boron phosphide (Fmm2) by GFN1-xTB (tight binding) → average volume per atom 16.0 Å3/atom [experimental value: BP (F-43m): volume = 11.77 Å³/atom (diffraction)]